When cubic In3Np (space group #221) is calculated with TASK, the net magnetic moment μ is 0.00 Bohr magnetons per atom.
When trigonal HfLaPO6 (space group #149) is calculated with MACE-MPA-0 (machine-learned potential), the compression modulus is 138 GPa.
We ran DFT-r2SCAN on monoclinic Pd8Ge2Bi (space group #12) and found that its density ρ is 11.29 g/cm³, its average nearest-neighbor distance is 2.513 Å, its unit cell dimension a is 14.92 Å, its cell length b is 3.942 Å, its c lattice constant is 6.462 Å and its interaxial angle β in the conventional cell is 111.1 °.
We ran DFT-PBEsol on tetragonal TaZrK2N6 (space group #139) and found that its near-Fermi-level density of states (DOS, window half-width ≈ 0.4 eV) is 1.015 states/eV per atom.
When Cs2KTiF6 (space group Fm-3m) is calculated with DFT-PBEsol, the near-Fermi-level density of states (DOS, window half-width ≈ 0.2 eV) is 0.819 states/eV per atom, the electron spin polarization in an energy window around E_F is 100 % and the highest spin moment of any atom is 0.801 Bohr magnetons.
We ran DFT-r2SCAN on IrCr2AsO8 (space group Cmmm) (remark: doubtful) and found that its formation enthalpy is -1.70 eV atom⁻¹.
When tetragonal BeMgSi2P4 (space group #82) is calculated with DFT-HSE06, the formation enthalpy is -0.42 eV atom⁻¹.
When monoclinic SrClI (space group #12) is calculated with r2SCAN+D3(BJ), the calculated smallest direct gap is 5.088 eV.
When zincblende GaN (space group #216) (uniaxial strain ε = -1.6% along [110]) is calculated with DFT (LDA), the volume is 11.4 A^3/atom. In the lab, unstrained GaN (P63mc) shows a volume of 11.52 Å³/atom (diffraction).
When tetragonal Cs2GeCl3Br (space group #107) is calculated with DFT-PBEsol (remark: without LO-TO splitting), the highest-frequency Γ mode without LO–TO splitting is 173 cm-1.
When monoclinic C7H5Bi (space group #7) is calculated with PET-OMAD-S+D3(BJ) (machine-learned potential), the compression modulus is 16 GPa.
We ran DFT (LDA) on orthorhombic RuTaTi2 (space group #40) and found that its near-Fermi-level density of states (DOS, window half-width ≈ 0.2 eV) is 1.120 states/eV per atom.
When orthorhombic Zn2AuCa2 (space group #71) is calculated with DFT (LDA), the near-Fermi-level density of states (DOS, window half-width ≈ 0.2 eV) is 0.597 states/eV per atom.
When orthorhombic RuTiZrPb3O9 (space group #38) ((100) in-plane biaxial strain of +2.4%, no out-of-plane cell relaxation) is calculated with WC, the near-Fermi-level density of states (DOS, window half-width ≈ 0.4 eV) is 0.214 states/eV per atom, the electron spin polarization in an energy window around E_F is -40.76 % and the highest spin moment of any atom is 1.234 Bohr magnetons.
We ran r2SCAN+D3(BJ) on TaTi2Se6 (space group C2/m) (-3.6% biaxial strain in the (001) plane) and found that its unit cell dimension a is 15.60 Å, its cell length b is 3.392 Å, its c lattice constant is 7.840 Å, its density ρ is 6.316 g/cm³, its average nearest-neighbor distance is 2.541 Å and its shortest bond length from Ti to its first coordination sphere is 2.523 Å.
When hexagonal Al2PtIrMg4 (space group #187) (biaxial ε_∥ = +2%, (0001) plane) is calculated with SCAN+rVV10, the near-Fermi-level density of states (DOS, window half-width ≈ 0.2 eV) is 0.475 states/eV per atom and the avg. in-plane stress (+ = tension) is 4.248 GPa.
When B7N4P3 (space group I-4m2) (+2% uniaxial strain along [100]) is calculated with DFT-r2SCAN, the electron band mass is 0.36 m₀.
When tetragonal Co2KSe2 (space group #139) is calculated with PBEsol+DMFT, the largest lasting magnetic moment of any d shell in the paramagnetic regime is 0.650 Bohr magnetons, the largest equal-time local magnetic moment of any d shell is 1.580 Bohr magnetons and the quasiparticle mass renormalisation is 1.883.
When tetragonal Ba5As2OTe (space group #123) (in the unit cell of Ba5Sb2OTe) is calculated with DFT-PBEsol, the Hill shear modulus is 18.68 GPa, the VRH Young's modulus is 45.86 GPa, the second-order elastic constant C11 is 64.28 GPa, the second-order elastic constant C12 is 11.92 GPa and the second-order elastic constant C13 is 13.59 GPa.
We ran MACE-MPA-0 (machine-learned potential) on tetragonal Ga5Mn2 (space group #127) ((110) in-plane biaxial strain of +3.6%, no out-of-plane cell relaxation) and found that its strain energy is 21.00 meV/atom and its avg. in-plane stress (+ = tension) is 5.529 GPa.
When monoclinic Ag2SrTe2 (space group #15) is calculated with r2SCAN+SOC (remark: doubtful: it includes the strain energy of another functional's geometry), the formation enthalpy is -0.79 eV atom⁻¹.
When monoclinic Mg2BaSi2O7 (space group #15) (uniaxial strain ε = -1% along [100]) is calculated with PET-OMAD-S (machine-learned potential), the strain energy is 0.312 meV/atom and the uniaxial tensile stress (negative in compression) is -0.755 GPa.
When trigonal Al3Ga2InP6 (space group #156) is calculated with DFT-PBEsol, the formation enthalpy is -0.43 eV atom⁻¹.
We ran AM05 on RbCuGe2 (space group P42/mmc) and found that its formation enthalpy is 0.57 eV atom⁻¹.